crystal & space group & case & theory & remark & result & experiment \\
\hline
(010)-oriented monoclinic Ge2Sc2Se2Te3 surface & Cm & film 8.5 angstroms in thickness & HSE06 & - & theoretical band gap 1.64 eV & - \\
Fe2P-type dicobalt phosphide & - & - & LDA & doubtful: it includes the strain energy of another functional's geometry & energy of formation -0.62 eV per atom & Co2P (Pnma): formation enthalpy = -45 kcal/mol, or -0.65 eV/atom (298 K) \\
(110)-oriented CsCl-type TiRu surface & - & film 4.4 angstroms in thickness & PBE & - & work function 4.37 eV & - \\
Mn5Si3-type Y5Si3 & - & bismuth incorporated on the silicon sublattice (BiSi), doped with 8.33% bismuth & rSCAN & - & density of states within about 0.4 eV of the Fermi level 0.581 states/eV per atom & - \\
trigonal dichromium carbide (Cr2C) & P-3m1 & (10-10) face, film 9.7 angstroms in thickness & PBEsol & doubtful & mean distance to the nearest neighbour 1.915 Å; distance between the film's outermost nuclei 8.196 Å; shortest distance between two atoms 1.883 Å & - \\
ellisite (Tl3AsS3) & - & - & PBEsol & doubtful & mean electronic relative permittivity 11.37; long-wavelength refractive index (mean over directions) 3.372 & - \\
rhombohedral GeBi2Te4 & R3m & - & LDA & doubtful & mean electron mass 0.12 electron masses & - \\
Au3In & - & (100)-cut slab, roughly 7 angstroms thick & PBE & - & density of states within about 0.2 eV of the Fermi level 0.432 states/eV per atom & - \\
orthorhombic auric sulfide (Au2S3) & Fdd2 & (010) face, film 10.6 angstroms in thickness & WC & - & electron affinity 4.89 eV & - \\
1T-tin(IV) selenide & - & - & PBE+D3(BJ) & - & lattice constant a 3.842 Å; lattice constant c 6.008 Å; density 5.982 g/cm³; mean distance to the nearest neighbour 2.731 Å; mean spacing of the layers 6.008 Å & a = 3.81, c = 6.133 Å (hexagonal layered, powder X-ray diffraction), density = 6.01 g/cm³ (trigonal) \\
Li2Mg3As2S & P4/mmm & I substituting for S, 1 in 4 & PBE+D3 & doubtful: it includes the strain energy of another functional's geometry & substitution energy 1.70 eV & - \\
monoclinic Ta2VC3 & C2/c & - & SevenNet-0 (machine-learned potential) & - & volume 10.6 Å³ per atom & - \\
Ti6CN5 & P-1 & - & r²SCAN & - & lattice constant a 3.001 Å; lattice constant b 5.207 Å; lattice constant c 7.947 Å & - \\
Al2B3N5 & R3m & Si substituting for Al (site 2 of 2), 1 in 8 & HSE06+D3(BJ) & - & theoretical widest gap near the Fermi level 3.674 eV; theoretical gap between filled and empty levels 0.000 eV & - \\
orthorhombic Sn3ZnO4 & Amm2 & ultrathin sheet, 1 layer thick & PBE+D3 & - & theoretical smallest direct gap 2.710 eV & - \\
(10-10)-oriented hexagonal CoCu surface & P6_3/mmc & film 6.4 angstroms in thickness & PBEsol & - & mean distance to the nearest neighbour 2.399 Å; distance between the film's outermost nuclei 5.081 Å; shortest distance between two atoms 2.312 Å & - \\
(110)-oriented cubic Hf2RuNi surface & Fm-3m & film 6.8 angstroms in thickness & rVV10 & - & density of states within about 0.2 eV of the Fermi level 0.842 states/eV per atom & - \\
2H-tungsten diselenide & - & ε_biaxial = +0.8%, strain plane (0001) & HSE06 & - & theoretical widest gap near the Fermi level 1.345 eV; theoretical gap between filled and empty levels 1.345 eV & unstrained WSe2 (P63/mmc): band gap = 1.2 eV (indirect) \\
HgZnSe2 & P3m1 & (11-20) surface, 4.1 Å film & PBE & - & ionization potential 5.70 eV & - \\
orthorhombic SrCa3Si8 & C222 & - & r²SCAN & - & energy of formation -0.40 eV per atom & - \\
WMoTe4 & Pmmn & - & HSE06 & - & theoretical band gap 1.18 eV & - \\
(11-20)-oriented rhombohedral CdZnS2 surface & R3m & film 8.0 angstroms in thickness & GLLB-SC & - & theoretical band gap 3.53 eV & - \\
Sc8InGaAl2N12 & P-1 & - & r2SCAN+rVV10 & doubtful: it includes the strain energy of another functional's geometry & energy of mixing from Sc4InAlN6 and Sc4GaAlN6 in the C2/m structure 5.513 meV/atom & - \\
Sn2PbSi & R3m & - & r²SCAN & - & density of states within about 0.2 eV of the Fermi level 0.089 states/eV per atom & - \\